First-principles data

Q: What does PET-MAD-S 1.6 (machine-learned potential) give for NaYS2 [R-3m]?
A: The G_VRH is 34.09 GPa, the Young's modulus (Voigt–Reuss–Hill average) is 83.10 GPa, the elastic stiffness constant C11 is 113.3 GPa, the elastic stiffness constant C12 is 27.24 GPa, the elastic stiffness constant C13 is 24.11 GPa and the elastic stiffness constant C33 is 74.59 GPa.

Task: estimate the MACE-MPA-0 (machine-learned potential) result for NbN [Fm-3m].
Answer: G_VRH 63.74 GPa, Young's modulus (Voigt–Reuss–Hill average) 179.8 GPa, elastic stiffness constant C11 635.3 GPa, elastic stiffness constant C12 184.8 GPa, elastic stiffness constant C44 17.09 GPa and Poisson's ratio (Voigt–Reuss–Hill average) 0.410
In experiments on it, the shear modulus is 165 GPa (Voigt average of elastic constants measured by neutron scattering), the Young's modulus is 400 GPa (sound velocity), the C11 is 608 GPa (295 K, neutron scattering), the C12 is 134 GPa (295 K, neutron scattering), the C44 is 117 GPa (295 K, neutron scattering) and the Poisson's ratio is 0.26 (sound velocity).

Q: What does PBEsol+D3(BJ) give for zinc blende ZnS?
A: The G_VRH is 34.50 GPa, the Young's modulus (Voigt–Reuss–Hill average) is 91.10 GPa, the elastic stiffness constant C11 is 111.8 GPa, the elastic stiffness constant C12 is 70.76 GPa and the elastic stiffness constant C44 is 48.82 GPa.
Measurements on it find a shear modulus of 31.5 GPa (295 K, Voigt-Reuss-Hill average of measured elastic constants), a Young's modulus of 75 GPa (zincblende), a C11 of 107.9 GPa (cubic, single crystal, 298 K), a C12 of 64.8 GPa (cubic (-43m), single crystal) and a C44 of 46.13 GPa (single crystal, 300 K).

Task: estimate the MACE-MPA-0 (machine-learned potential) result for Sn3Si2Ge5 [R3m].
Answer: G_VRH 25.89 GPa, Young's modulus (Voigt–Reuss–Hill average) 68.32 GPa, elastic stiffness constant C11 104.6 GPa, elastic stiffness constant C12 48.69 GPa, elastic stiffness constant C13 39.06 GPa and elastic stiffness constant C33 105.2 GPa

Task: estimate the PBEsol result for InScAl2N4 [No. 111].
Answer: G_VRH 68.77 GPa, Young's modulus (Voigt–Reuss–Hill average) 181.5 GPa, elastic stiffness constant C11 213.9 GPa, elastic stiffness constant C12 140.2 GPa and elastic stiffness constant C13 140.6 GPa

Task: estimate the r²SCAN result for RuFe [No. 221] (remark: doubtful).
Answer: G_VRH 103.7 GPa, Young's modulus (Voigt–Reuss–Hill average) 270.1 GPa, elastic stiffness constant C11 328.3 GPa, elastic stiffness constant C12 178.3 GPa, elastic stiffness constant C44 128.7 GPa and Poisson's ratio (Voigt–Reuss–Hill average) 0.303

Task: estimate the PET-OMat-S (machine-learned potential) result for ScRuAl2O6 [R3].
Answer: G_VRH 80.63 GPa, Young's modulus (Voigt–Reuss–Hill average) 212.4 GPa, elastic stiffness constant C11 335.4 GPa, elastic stiffness constant C12 175.8 GPa, elastic stiffness constant C13 119.1 GPa and elastic stiffness constant C33 269.3 GPa

Task: estimate the MACE-MPA-0 (machine-learned potential) result for Au3Pd5Sn8 [No. 6].
Answer: G_VRH 22.01 GPa, Young's modulus (Voigt–Reuss–Hill average) 60.71 GPa, Poisson's ratio (Voigt–Reuss–Hill average) 0.379, longitudinal wave velocity of the polycrystalline aggregate 3.390 km/s, polycrystalline shear wave velocity 1.496 km/s and θD^el 179.8 K

Q: What does PET-OMat-S (machine-learned potential) give for InGa4AsSb4 [R3m]?
A: The G_VRH is 24.91 GPa, the Young's modulus (Voigt–Reuss–Hill average) is 62.66 GPa, the elastic stiffness constant C11 is 78.45 GPa, the elastic stiffness constant C12 is 26.95 GPa, the elastic stiffness constant C13 is 21.80 GPa and the elastic stiffness constant C33 is 90.06 GPa.

Q: What does PBE give for KLaHf2O6 [No. 123]?
A: The G_VRH is 90.23 GPa, the Young's modulus (Voigt–Reuss–Hill average) is 228.2 GPa, the elastic stiffness constant C11 is 307.4 GPa, the elastic stiffness constant C12 is 67.51 GPa and the elastic stiffness constant C13 is 92.68 GPa.

Q: What does PET-OMat-S (machine-learned potential) give for PdInSn2 [No. 164]?
A: The G_VRH is 12.45 GPa, the Young's modulus (Voigt–Reuss–Hill average) is 34.67 GPa, the elastic stiffness constant C11 is 63.76 GPa, the elastic stiffness constant C12 is 50.63 GPa, the elastic stiffness constant C13 is 38.71 GPa and the elastic stiffness constant C33 is 101.7 GPa.

Q: What does PBE give for cubic SrZrO3?
A: The G_VRH is 89.78 GPa, the Young's modulus (Voigt–Reuss–Hill average) is 225.3 GPa, the elastic stiffness constant C11 is 313.1 GPa, the elastic stiffness constant C12 is 73.29 GPa and the elastic stiffness constant C44 is 73.88 GPa.
Experimentally, SrZrO3 (perovskite, Pnma) has a Young's modulus of 169.5 GPa (ceramic, pressureless sintered, nanoindentation).

Task: estimate the PET-OMat-S (machine-learned potential) result for B2 InRh.
Answer: G_VRH 34.08 GPa, Young's modulus (Voigt–Reuss–Hill average) 94.72 GPa, elastic stiffness constant C11 157.1 GPa, elastic stiffness constant C12 136.4 GPa, elastic stiffness constant C44 71.25 GPa and Poisson's ratio (Voigt–Reuss–Hill average) 0.390

Q: What does PBE give for cubic perovskite MgSnO3?
A: The G_VRH is 69.38 GPa, the Young's modulus (Voigt–Reuss–Hill average) is 180.9 GPa, the elastic stiffness constant C11 is 294.6 GPa, the elastic stiffness constant C12 is 83.51 GPa and the elastic stiffness constant C44 is 52.06 GPa.

Task: estimate the PBE result for NaSbS2 [No. 166].
Answer: G_VRH 27.17 GPa, Young's modulus (Voigt–Reuss–Hill average) 67.41 GPa, elastic stiffness constant C11 92.27 GPa, elastic stiffness constant C12 25.45 GPa and elastic stiffness constant C13 24.56 GPa

Task: estimate the MACE-MPA-0 (machine-learned potential) result for WMo7N8 [P3m1].
Answer: G_VRH 196.5 GPa, Young's modulus (Voigt–Reuss–Hill average) 501.0 GPa, elastic stiffness constant C11 556.5 GPa, elastic stiffness constant C12 189.7 GPa, elastic stiffness constant C13 273.4 GPa and elastic stiffness constant C33 854.9 GPa

Task: estimate the MACE-MPA-0 (machine-learned potential) result for Ga4AlN5 [C2/m].
Answer: G_VRH 121.5 GPa, Young's modulus (Voigt–Reuss–Hill average) 306.3 GPa, Poisson's ratio (Voigt–Reuss–Hill average) 0.260, longitudinal wave velocity of the polycrystalline aggregate 7.532 km/s, polycrystalline shear wave velocity 4.290 km/s and θD^el 671.5 K

Task: estimate the EAM (force field) result for W4Mo3 [No. 42].
Answer: G_VRH 143.1 GPa and Young's modulus (Voigt–Reuss–Hill average) 369.4 GPa

Task: estimate the MACE-MPA-0 (machine-learned potential) result for Pb2OS [R-3m].
Answer: G_VRH 9.29 GPa, Young's modulus (Voigt–Reuss–Hill average) 26.69 GPa, elastic stiffness constant C11 84.37 GPa, elastic stiffness constant C12 74.76 GPa, elastic stiffness constant C13 55.72 GPa and elastic stiffness constant C33 91.80 GPa

Q: What does PBE give for Hg2SeTe [No. 156] (remark: doubtful)?
A: The G_VRH is 11.77 GPa, the Young's modulus (Voigt–Reuss–Hill average) is 31.91 GPa, the elastic stiffness constant C11 is 52.84 GPa, the elastic stiffness constant C12 is 32.33 GPa, the elastic stiffness constant C13 is 24.01 GPa and the elastic stiffness constant C33 is 65.32 GPa.

Task: estimate the MACE-MPA-0 (machine-learned potential) result for wurtzite AlAs [No. 186].
Answer: G_VRH 34.47 GPa, Young's modulus (Voigt–Reuss–Hill average) 91.17 GPa, elastic stiffness constant C11 132.6 GPa, elastic stiffness constant C12 66.16 GPa, elastic stiffness constant C13 53.11 GPa and elastic stiffness constant C33 161.3 GPa
As measured, AlAs (F-43m) has a shear modulus of 44 GPa and a Young's modulus of 116 GPa.

Q: What does SevenNet-0 (machine-learned potential) give for Ti6GaBSb [P-6]?
A: The G_VRH is 42.36 GPa, the Young's modulus (Voigt–Reuss–Hill average) is 115.1 GPa, the elastic stiffness constant C11 is 189.7 GPa, the elastic stiffness constant C12 is 102.9 GPa, the elastic stiffness constant C13 is 117.7 GPa and the elastic stiffness constant C33 is 164.1 GPa.

Task: estimate the PET-OMAD-S (machine-learned potential) result for CaLaLi4Ge4 [No. 12].
Answer: G_VRH 24.08 GPa and Young's modulus (Voigt–Reuss–Hill average) 60.42 GPa

Q: What does PBEsol give for PbCl2 [No. 136] (on the lattice of PbBr2)?
A: The G_VRH is 8.44 GPa, the Young's modulus (Voigt–Reuss–Hill average) is 21.01 GPa, the elastic stiffness constant C11 is 17.52 GPa, the elastic stiffness constant C12 is 8.72 GPa and the elastic stiffness constant C13 is 10.67 GPa.
In experiments on unstrained PbCl2 (orthorhombic, Pnma), the shear modulus is 10.24 GPa (298 K, Hill average of single-crystal constants, Brillouin scattering elastic constants).